Task: estimate the HSEsol result for Cu2 Ge1 Se2 Te1 (#36).
Answer: strong-absorption onset (α = 10 μm⁻¹) 1.529 eV, reflectance R at λ = 589 nm 35.01 %, refractive index at a wavelength of 589 nm 3.276, extinction coefficient k at 589 nm 1.370, refractive index at a wavelength of 193 nm 2.302 and extinction coefficient k at 193 nm 1.912

Task: estimate the HSE06 result for In3 Ni4 Sn3 (#13) (m/n superlattice, m = 2, n = 2).
Answer: formation energy from the elements -0.19 eV per atom

Q: What does PBEsol give for KNaNb2O6 (P4mm) (1 + 1 superlattice)?
A: The optical transition energy (median) is 5.310 eV.

Task: estimate the r²SCAN result for Ag2 Hf1 Pd2 Rh2 Zr1 (#47) (m/n superlattice, m = 1, n = 1).
Answer: mean interatomic distance between hafnium and its 12 nearest neighbouring atoms 2.839 Å

Q: What does HSE06 give for Bi2 Hf1 (#129)?
A: The cell volume per atom is 26.8 A^3/atom.

Q: What does PET-OMat-S (machine-learned potential) give for CoPd2InSb (P-6m2)?
A: The cell volume per atom is 17.8 A^3/atom.

Task: estimate the HSE06 result for Ge1 P4 Si1 Zn2 (#7) (m/n superlattice, m = 2, n = 2) (remark: doubtful: it includes the strain energy of another functional's geometry).
Answer: formation energy from the elements -0.20 eV per atom

Task: estimate the PET-OMat-S (machine-learned potential) result for LaSCl (P4/nmm).
Answer: cell volume per atom 23.9 A^3/atom
When LaSCl (Pbcm) is measured, the volume is 28.01 Å³/atom (diffraction).

Q: What does LDA give for Au1 Cu2 Fe2 Ni1 Pt2 (#115) (m/n superlattice, m = 1, n = 1)?
A: The density of electronic states g(E) within roughly 0.4 eV on either side of the Fermi level is 0.679 states/eV per atom, the spin polarization near E<sub>F</sub> is -59.40 % and the largest atomic spin magnetic moment is 3.002 μB.

Task: estimate the HSE06 result for CdSiAsP (P-4) (2 + 2 superlattice).
Answer: mass density 4.541 g/cc, nearest-neighbor distance averaged over all atoms 2.374 Å, lattice parameter a 5.802 Å, c lattice constant 10.71 Å, mean interatomic distance between phosphorus and its 4 nearest neighbouring atoms 2.427 Å and mean interatomic distance between arsenic and its 4 nearest neighbouring atoms 2.490 Å

Task: estimate the r2SCAN+rVV10 result for Zr3Sn (P63/mmc).
Answer: density of electronic states g(E) within roughly 0.4 eV on either side of the Fermi level 0.875 states/eV per atom

Q: What does rMS-RPBEl give for Ge8 Hf1 Ti2 Zr1 (#25) (m/n superlattice, m = 1, n = 1)?
A: The calculated energy gap is 0.00 eV.

Task: estimate the PBEsol result for Al1 Ga1 V1 Zn1 (#25) (m/n superlattice, m = 2, n = 2).
Answer: cell volume per atom 14.1 A^3/atom

Q: What does r²SCAN give for Ba2 Mo1 O8 W1 (#82) (m/n superlattice, m = 1, n = 1) (remark: doubtful)?
A: The directionally averaged hole effective mass (harmonic mean) is 3.144 m_0.

Q: What does PBEsol give for Ag3 Pt1 (#221) (remark: doubtful: two programs disagree under PBEsol)?
A: The refractive index at a wavelength of 193 nm is 1.214.

Task: estimate the HSE06 result for Ba2SrMgSe2S2 (Pm) (3 + 3 superlattice).
Answer: mass density 4.344 g/cc, nearest-neighbor distance averaged over all atoms 2.967 Å, lattice parameter a 7.535 Å, lattice parameter b 4.353 Å, c lattice constant 21.28 Å and interaxial angle β in the conventional cell 90.05 degrees